Simulation summary

Within GW (G₀W₀@PBE), LuYO3 (space group P3m1) (remark: doubtful) is found to have a computed smallest direct gap of 4.466 eV.
ordered Sn0.5Ge0.25Si0.25O2 (space group Cmm2) ([001] axis strained uniaxially by -4.5%) was studied in HSE06, where its computed smallest direct gap equals 3.733 eV.
ordered Ge0.25Si0.75O2 (space group P-4) (+2.4% (001) biaxial strain) was studied in r²SCAN+rVV10, where its computed smallest direct gap equals 5.672 eV.
GaAlO3 (space group Cm) ([010] axis strained uniaxially by -1%) was studied in LDA, where its computed smallest direct gap equals 2.953 eV. In the lab, GaAlO3 (alloy, R-3c) shows a band gap of 6.45 eV (film, XPS energy-loss onset).
TaNbO5 (space group Pm) was studied in r2SCAN, where its computed smallest direct gap equals 3.280 eV.
InAl2N3 (space group Cc) (-1.5% (010) biaxial strain) was studied in LAK, where its computed smallest direct gap equals 2.972 eV.
Within PBE0@PBE, ordered Cd0.25Zn0.75S0.5Te0.5 (space group Cmm2) ([001] axis strained uniaxially by +0.5%) is found to have a computed smallest direct gap of 2.204 eV.
Within HSE06, TiSnS4 (space group P-3m1) (+2.4% (0001) biaxial strain) (remark: doubtful: the step to a band edge, which was taken from another method's bands, may not hold here) is found to have a computed smallest direct gap of 1.139 eV.